* Li₃IrO₄ [P2/c]: DFT-PBE maximum local magnetic moment 0.73 μ_B, spontaneous magnetization 0.00 T, magnitude of the spin polarization at the Fermi level 0.0 %, energy gain of the FM state over the most stable alternative spin configuration -9 meV per magnetic atom
* FePdF₅ [P-1], element: Pd: r2SCAN+U+V (U and V by linear response) highest r2SCAN+U+V on-site magnetic moment 4.01 μ_B
* SrS2O7 [Pmn21]: DFT-HSE06 theoretical E_g 7.2 eV
* Na₂CdSi [P6₃/mmc]: DFT-r2SCAN shear modulus 26 GPa, elastic modulus (E) 62 GPa
* KAgPdF₆ [I-4]: r2SCAN+rVV10 theoretical E_g^dir 1.38 eV
* Ni₁₂Si₇ [R-3m]: DFT-PBE formation energy from the elements -0.3 eV/atom
* Ba2SmFe3O8 [P4/mmm]: r2SCAN+U formation energy from the elements -2.6 eV/atom
* Yb₃O₄Br [Cmcm]: r2SCAN+rVV10 crystallographic density D_x 9.26 g/cm^3, energy above the lowest-energy combination of other phases 57 meV/atom, cohesion energy 5.69 eV/atom; vs lab value: Yb3O4Br (phase not stated): density = 8.367 g/cm³
* Cu2CdO2 [I41/amd]: DFT-r2SCAN V/N 13 Å^3/atom
* Dy2S3 [R32]: DFT-r2SCAN V/N 27 Å^3/atom; vs lab value: Dy2S3 (Pnma): volume = 21.40 Å³/atom (diffraction)
* ScIr₃H [Pm-3m]: DFT-r2SCAN V/N 13 Å^3/atom
* C20Sb3O2F5 [P1], pair: F O: a learned potential ΔE of the lowest-energy other atomic arrangement vs. the reference crystal by machine-learning force field (minimal cells, or any cell if clearly more stable than the reference, MLFF-relaxed and not DFT-relaxed) 1 meV/atom